DFT results

MACE-MPA-0 (machine-learned potential) predicts that the (110) surface of Heusler Ni2MnSn (Fm-3m) (6.3 Å film) has a surface energy of 1.26 J/m².
DFT-PBEsol predicts that a (001) slab of ScTiIr (thickness t ≈ 8 Å (ordered-cell indices)) has a density of states within about 0.2 eV of the Fermi level of 1.161 states/eV per atom.
DFT-PBEsol gives Co3Ag3Cu (R3m) a net moment of 0.71 μB per atom.
DFT (r2SCAN) predicts that tetragonal TaIr2RuSi2 (I4mm) has a calculated band gap of 0.00 eV.
PET-MAD-S 1.6 (machine-learned potential) predicts that a neutral Hf-on-V antisite in HfTiV8Si6 (C2) (32-atom cell, from the pure elements) has a defect formation energy of 0.13 eV.
DFT-PBEsol predicts that the (110) facet of monoclinic Pd5Ge (C2/m) (d_slab = 4.4 Å) has a surface energy of 1.58 J/m².
PBEsol+DMFT predicts that rhombohedral RuCu3O6 (R-3) has a largest lasting moment of a d shell in the paramagnet of 1.621 μB and a largest instantaneous moment of a d shell of 2.249 μB.
DFT (r2SCAN) predicts that a Pb atom occupying a Hf lattice site (site 1 of 2) in trigonal ordered HfTa0.5Nb1.5N3 (P3m1) (on 1 of 8 sublattice sites) (remark: doubtful: the average over energy may be far from the value at the Fermi level itself, and can even change the other way) has a density of states within about 0.4 eV of the Fermi level of 0.274 states/eV per atom.
AM05 gives the (100) surface of Na2AgCl3 (I4/mmm) (7.8 Å film) a calculated band gap of 2.68 eV.
DD-r2SCANH predicts that N substituting for O (site 3 of 4) in SrB4O7 (Pmn21) (1 in 28) (remark: doubtful) has a calculated widest gap near the Fermi level of 5.350 eV. Experiment gives undoped SrB4O7 (orthorhombic Pmn21) an optical gap of 10.33 eV (optical absorption edge).
r2SCAN-L gives Li substituting for Pd (8-fold site) in Sr2CaPd3Sb4 (C222) (1 in 9) a density of states within about 0.4 eV of the Fermi level of 0.430 states/eV per atom.
MACE-MPA-0 (machine-learned potential) gives monoclinic Au2Cu8Ge (C2/m) a lowest optical phonon at the zone centre (negative if imaginary) of 45.36 cm⁻¹.
MS0 gives a Sr atom occupying a Hf lattice site in cotunnite HfO2 (Pnma) (on 1 of 16 sublattice sites) a net spin moment of the cell of 2 μB and a largest spin moment on one atom of 0.459 μB.
DFT-PBEsol predicts that a P atom occupying a S lattice site (next to 4 Zn) in trigonal MgZn2S3 (P31m) (on 1 of 18 sublattice sites) has a substitution energy of 2.50 eV.
r2SCAN+D3(BJ) gives the (010) facet of alpha-Cu2V2O7 (d_slab = 10.2 Å) (remark: not the ground state) a net moment of 0.18 μB per atom.
DFT (r2SCAN) predicts that a neutral Ni vacancy (site 1 of 4) in tetragonal FeNi9Zn2 (P4/mmm) (simulation box of 48 atoms) has a mean outward shift of the defect site's first shell of neighbours of -0.034 Å and a largest shift of a host atom of 0.046 Å.